Calculated properties

As measured, HgO (Pnma) has a volume of 16.07 Å³/atom (diffraction). When montroydite (HgO) is calculated with r²SCAN+rVV10, the mean atomic volume is 16 Å³ per atom.

We ran BLYP+D3 on K₂NaLaF₆ [P4/mbm, No. 127] and found that its mean atomic volume is 19 Å³ per atom.

When WPt₅ [P4/mmm, No. 123] is calculated with EAM (force field), the mean atomic volume is 15 Å³ per atom.

When FeCo₃Ru₄Ni₆ [Pm, No. 6] is calculated with HSE06 (remark: doubtful: the cell isn't fully relaxed), the mean atomic volume is 12 Å³ per atom.

When BaCd₂Pd [Cmcm, No. 63] is calculated with PET-OMat-S (machine-learned potential), the mean atomic volume is 27 Å³ per atom.

In the lab, C10H4Cl2N2S (P-1) shows a volume of 13.25 Å³/atom (299 K, diffraction). We ran r²SCAN+D3(BJ) on C₁₀H₄Cl₂N₂S [P-1, No. 2] and found that its mean atomic volume is 13 Å³ per atom.

We ran PBEsol on RuRh2In3 [I4/mmm] (I4/mmm order with 67% unlike pairs) and found that its mean atomic volume is 16 Å³ per atom.

When MnRh₂In [P4/mmm, No. 123] (biaxially strained by -1% in the (001) plane) is calculated with r2SCAN, the mean atomic volume is 15 Å³ per atom.